formula; space group; case; theory; remark; result; measured
hexagonal CsAs4N3O6; P6/mmm; -; DD-r2SCANH; -; "calculated smallest direct gap 5.698 eV; median energy of the optical transitions 10.41 eV"; -
tetragonal In4GeS3; I4/mmm; at 1 GPa; MACE-MPA-0 (machine-learned potential); -; volume 22.3 Å³ per atom; -
orthorhombic BiNbO4; Cmc21; +2% uniaxial strain along [100]; HSE06; -; "longest distance from Bi to its first shell of neighbours 2.765 Å; mean transverse strain -0.844 %"; -
rhombohedral Pb3Si13; R3m; +3% uniaxial strain along [0001]; r²SCAN; -; mean transverse strain -0.610 %; -
monoclinic SnMoSSe3; Pm; -; rev-vdW-DF2; -; formation energy -0.37 eV per atom; -
tetragonal HfZrGa2; I-4m2; -; PET-MAD-S 1.6 (machine-learned potential); -; volume 18.8 Å³ per atom; -
cubic ScBiO3; Pm-3m; -; LAK; -; calculated band gap 1.28 eV; -
trigonal Ga2TeSe; P-3m1; -; PET-OMAD-S+D3(BJ) (machine-learned potential); -; volume 25.4 Å³ per atom; -
Y6In2N; Fm-3m; -; r²SCAN; -; formation energy -0.80 eV per atom; -
hexagonal WMo2Ru3; P-6m2; -; SevenNet-0 (machine-learned potential); -; lowest optical phonon at the zone centre (negative if imaginary) 27.50 cm⁻¹; -
hexagonal HgZnSSe; P63mc; -; HSE06; -; volume 24.5 Å³ per atom; -
hexagonal SrCl2; P63/mmc; -; HSE06; -; volume 25.6 Å³ per atom; SrCl2 (Fm-3m): volume 28.30 Å³/atom (diffraction)
tetragonal SrPbSn2O6; I-42m; -; LDA; -; hole mass (harmonic mean over directions) 1.422 m_e; -
monoclinic LuWO4; C2/c; -; vdW-DF; doubtful: it includes the strain energy of another functional's geometry; formation energy -2.85 eV per atom; -
orthorhombic Pd3S; Cmcm; +3% uniaxial strain along [100], other dimensions held; r²SCAN; -; calculated band gap 0.00 eV; -
monoclinic HfTiS3Se; Pm; +0.5% biaxial strain in the (100) plane; rev-vdW-DF2; doubtful: the gap is so narrow that the bands may be crossed or inverted; calculated smallest direct gap 0.217 eV; -
monoclinic C6Cl2N4S2; P21/c; -; HSE06+D3; -; "lattice constant a 4.043 Å; lattice constant b 7.354 Å; lattice constant c 15.83 Å; density 1.922 g/cm³; mean distance to the nearest neighbour 1.437 Å; β of the conventional cell 104.9 °"; a = 3.842, b = 7.434 Å (single crystal, 293 K, single-crystal X-ray diffraction, on the paper's own axes)
orthorhombic MgZrPd2; Cmmm; +3% biaxial strain in the (100) plane; PET-OMAD-S (machine-learned potential); doubtful: it relaxed to a cell whose proportions differ from the given one's by over 8%; "energy relative to the unstrained cell 10.90 meV/atom; mean in-plane stress, positive in tension 3.388 GPa"; -
Cd3S2Te; Cm; P1 order; Stillinger-Weber (force field); -; volume 27.6 Å³ per atom; -
tetragonal MgZrHg; P4/nmm; -; HSE06; -; formation energy -0.20 eV per atom; -
monoclinic BaSnCuSe3; P21/m; +2% biaxial strain in the (010) plane, other dimensions held; HSE06; -; density of states within about 0.4 eV of the Fermi level 0.387 states/eV per atom; -
trigonal VPt2Se3Te3; P3m1; -; HSE06+D3(BJ); -; net magnetic moment 0.19 μB per atom; -
orthorhombic CaGaF5; Immm; -; MACE-MPA-0 (machine-learned potential); -; lowest optical phonon at the zone centre (negative if imaginary) 30.22 cm⁻¹; -
rhombohedral CuZrF6; R-3; -; r2SCAN+D3(BJ); -; volume 13.4 Å³ per atom; -